DFT results

Compound  Space group  Case  Theory  Result  observed
magnesium boronitride  P4/mmm, tetragonal  uniaxial strain ∥ [110]: +2.4%  HSE  calculated smallest direct gap 1.329 eV  -
BaSI  Immm, orthorhombic  -  evGW0@PBEsol  calculated smallest direct gap 4.269 eV  -
rubidium auride  Fm-3m, cubic  -  GGA-PBEsol  calculated smallest direct gap 2.104 eV  -
Au2GeO3  Cc, monoclinic  -  DFT-LDA  calculated smallest direct gap 0.534 eV  -
LiAuC2  P-6m2, hexagonal  -  HSEsol  calculated smallest direct gap 2.403 eV  -
Bi2ScAlO6  R-3  -  TPSSh  calculated smallest direct gap 3.472 eV  -
Hg3ZnSTe3  R3m, rhombohedral  (11-20) biaxial strain, ε = +2.4%  HISS  calculated smallest direct gap 0.667 eV; energy relative to the unstrained structure 9.087 meV atom⁻¹; mean in-plane normal stress in the tension-positive convention 1.983 GPa  -
β-TaNO  -  (010) biaxial strain, ε = +1.6%  PBE0+SOC  calculated smallest direct gap 4.025 eV  unstrained TaNO (P21/c): smallest direct gap 2.67 eV (powder, optical)
MgCd3S3Se  P3m1, trigonal  -  HSE  calculated smallest direct gap 2.007 eV  -
Ir4Bi4Se3S  R3, rhombohedral  -  mBJ  calculated smallest direct gap 1.274 eV  -
Bi3S3O2  I4/mmm, tetragonal  -  TASK  calculated smallest direct gap 0.971 eV  -
HfSnSSe3  P3m1, trigonal  at p = 1 GPa  CAM-B3LYP  calculated smallest direct gap 4.610 eV  -
c-boron monoarsenide  -  +2% [001] uniaxial strain, lateral dimensions fixed  DSH  calculated smallest direct gap 4.038 eV  unstrained BAs (zinc blende, F-43m): smallest direct gap 4.12 eV (300 K, spectroscopic ellipsometry)
Ti2Si3C5  R3m, rhombohedral  -  DD-RSH-CAM  calculated smallest direct gap 2.235 eV  -
Ag3VTe4  P-43m, cubic  -  HSE  calculated smallest direct gap 1.475 eV  -
MgZnO2  I4_1/amd, tetragonal  uniaxial strain ∥ [001]: -0.8%  r²SCAN  calculated smallest direct gap 3.940 eV  MgZnO2 (alloy, P63mc): band gap 4.5 eV (film)